Computed values

GaAlN2 [Pmc21], holes
functional: HSE06+SOC
maximum PF/τ at 300 K: 15 ×10¹⁰ W/(m K² s)
maximum PF/τ at 600 K: 42 ×10¹⁰ W/(m K² s)
maximum PF/τ at 900 K: 67 ×10¹⁰ W/(m K² s)

Ca2PN3 [Cmce], at 300 K
functional: r2SCAN meta-GGA
median heat-carrier MFP: 31 nm
median v_g of heat-carrying phonons: 4.4 km s⁻¹
median τ of heat-carrying phonons: 6.5 ps

monoclinic Sr2TmTaO6 [P21/c]
functional: r2SCAN meta-GGA
volume: 14 Å³/atom
experiment: volume 13.90 Å³/atom (diffraction)

BaLu2Te4 [Pnma], at 300 K
functional: r²SCAN+rVV10
cubic anharmonicity of the forces at classical thermal amplitudes as a percentage of the harmonic term: 19
100 × τ_4ph⁻¹/τ_total⁻¹ for heat-carrying modes: 6
coherences' conductivity κ_C as a percentage of total lattice thermal conductivity: 9

CaCrO(PO4) [C2/c], at 300 K
functional: r²SCAN+U
intragrain lattice thermal conductivity along a for a grain size of 100 nm: 2.9 W/m-K
lattice thermal conductivity along the b axis within a single 100 nm grain: 3.3 W/m-K
lattice thermal conductivity κ_L of an individual 100 nm crystallite along the c axis: 3.1 W/m-K

tetragonal BiFeO4 [I41/a]
functional: r²SCAN+U
remark: has imaginary modes
minimum phonon frequency (negative if imaginary): -52 1/cm

monoclinic ZnSiAsP [Cc]
functional: r2SCAN meta-GGA
distance between the nearest silicon and phosphorus atoms: 2.26 Å
distance between the nearest silicon and arsenic atoms: 2.35 Å
distance between the nearest zinc and phosphorus atoms: 2.36 Å

rhombohedral SmSI [R-3m], temperature: 300 K
functional: r²SCAN+rVV10
median group velocity of heat-carrying phonons along the direction of lowest thermal conductivity: 0.97 km s⁻¹
median lifetime of heat-carrying phonons along the direction of lowest thermal conductivity: 69 ps

cubic Na3OCl [Pm-3m], positive charge carriers (holes)
functional: HSE06+SOC
remark: The holes are so heavy that they may hop rather than move in bands, which the calculation assumes
Seebeck coefficient S at T = 300 K and doping concentration 1e+18 cm⁻³: 791 uV/K
Seebeck coefficient S at T = 300 K and doping concentration 1e+19 cm⁻³: 593 uV/K
Seebeck coefficient S at T = 300 K and doping concentration 1e+20 cm⁻³: 398 uV/K
Seebeck coefficient S at T = 300 K and doping concentration 1e+21 cm⁻³: 220 uV/K

trigonal Cr2ZrO8 [P-3m1]
functional: r²SCAN+rVV10
calculated minimum direct band gap: 2.44 eV

monoclinic strontium tellurite [P21/c], positive charge carriers (holes)
functional: r²SCAN+SOC
remark: The holes are so heavy that they may hop rather than move in bands, which the calculation assumes
Seebeck coefficient S at T = 600 K and doping concentration 1e+18 cm⁻³: 805 uV/K
Seebeck coefficient S at T = 600 K and doping concentration 1e+19 cm⁻³: 607 uV/K
Seebeck coefficient S at T = 600 K and doping concentration 1e+20 cm⁻³: 408 uV/K
Seebeck coefficient S at T = 600 K and doping concentration 1e+21 cm⁻³: 207 uV/K

orthorhombic CaY2Ge4O12 [Cmme]
functional: r2SCAN meta-GGA
c_V(298 K): 0.500 J/(g K)

orthorhombic Zn2GaTaN4 [Pmn21]
functional: r2SCAN meta-GGA
remark: signs depend on the cell's orientation
ionic contribution to the Pockels coefficient r33: 0.04 pm/V
ionic contribution to the Pockels coefficient r51: -0.48 pm/V
ionic contribution to the Pockels coefficient r13: -0.32 pm/V
ionic contribution to the Pockels coefficient r23: -0.13 pm/V
ionic contribution to the Pockels coefficient r42: -0.17 pm/V

monoclinic TeSe4 [Cc], n-type conduction
functional: HSE06+SOC
Seebeck coefficient S at T = 600 K and doping concentration 1e+18 cm⁻³: -692 uV/K
Seebeck coefficient S at T = 600 K and doping concentration 1e+19 cm⁻³: -494 uV/K
Seebeck coefficient S at T = 600 K and doping concentration 1e+20 cm⁻³: -296 uV/K
Seebeck coefficient S at T = 600 K and doping concentration 1e+21 cm⁻³: -107 uV/K

rhombohedral RbLaO2 [R-3m], temperature: 300 K
functional: r2SCAN meta-GGA
median heat-carrier MFP: 11 nm
median v_g of heat-carrying phonons: 2.4 km s⁻¹
median τ of heat-carrying phonons: 5.5 ps

rhombohedral MgCdSeS [R3m], temperature: 300 K
functional: r²SCAN+rVV10
frequency at 50% cumulative lattice thermal conductivity for 100 nm grains: 77 1/cm
frequency at 90% cumulative lattice thermal conductivity for 100 nm grains: 167 1/cm